Computed values

formula, space group, functional, remark, mean atomic volume [Å^3/atom], lab value
monoclinic RuSbAs, "P2_1/c, no. 14", r2SCAN, -, 19.1, -
hexagonal Ca-Cu-Al compound Ca2Cu3Al, "P6_3/mmc, no. 194", PBEsol, -, 17.6, -
monoclinic ordered ZnGeSb0.5As1.5, "C2, no. 5", HSE06, -, 24.0, -
monoclinic Fe-Cu-Co-Pt compound Fe2CuCo2Pt4, "C2/m, no. 12", PBEsol, -, 13.0, -
orthorhombic AgCoCl3 (silver cobalt chloride), "Cmc2_1, no. 36", rVV10, not the ground state, 23.9, -
cubic Ca4Ag16Bi3Sb (calcium silver bismuth antimonide), "P-43m, no. 215", PBEsol, -, 20.6, -
tetragonal SrAl2S4 (strontium aluminum sulfide), "I422, no. 97", PET-OMat-S (machine-learned potential), -, 24.0, -
hexagonal BiTeCl, "P6_3mc, no. 186", rev-vdW-DF2, -, 33.0, -
orthorhombic ordered Nb2In0.5Al0.5C, "Amm2, no. 38", PET-OMat-S (machine-learned potential), -, 15.5, -
monoclinic GaAlCuAgSe4, "Pm, no. 6", revTPSS, -, 23.2, -
orthorhombic Ti-Co-Cu compound Ti6Co5Cu, "Immm, no. 71", PBEsol, -, 12.9, -
monoclinic Zr3SOSe3Te, "Cm, no. 8", r2SCAN+D3(BJ), -, 25.3, -
Zr2AuAg, I4/mmm, PBEsol, -, 18.9, -
orthorhombic Ir-Rh-In compound IrRh2In3, "Cmmm, no. 65", PET-OMat-S (machine-learned potential), -, 17.1, -
tetragonal ZrMnGe2 (zirconium manganese germanide), "P4/nmm, no. 129", PBEsol, -, 16.1, -
K2NiF4-type RuSr2O4, -, LDA, -, 12.9, "volume 13.55 Å³/atom (100 K, diffraction)"